First-principles data

monoclinic LaBS3 (space group C2/m) by PET-OMAD-S (machine-learned potential) => volume 19.3 Å³/atom
tetragonal B7PSb6 (space group I-4m2) by SevenNet-0 (machine-learned potential) => volume 17.4 Å³/atom
cubic cesium zinc antimonide CsZnSb (space group F-43m) by PBEsol => volume 33.0 Å³/atom
trigonal Sr-Sc-Au-Ga compound SrScAu2Ga2 (space group P-3m1) by PBEsol => volume 21.1 Å³/atom
monoclinic SiO2 (space group P2_1/c), -2.4% biaxial strain in the (001) plane by Vashishta (force field) => volume 13.2 Å³/atom [lab value: unstrained SiO2 (P3121): volume 12.62 Å³/atom (diffraction)]
tetragonal Zn3S2Se (space group I-4m2), -1% biaxial strain in the (100) plane by PET-OMat-S (machine-learned potential) => volume 21.0 Å³/atom
trigonal thallium zirconium fluoride Tl2ZrF6 (space group P-3m1) by SevenNet-l3i5 (machine-learned potential) => volume 19.3 Å³/atom
trigonal Cu-Au-Sn compound Cu2AuSn2 (space group P3m1), at 3 GPa by PBEsol => volume 17.7 Å³/atom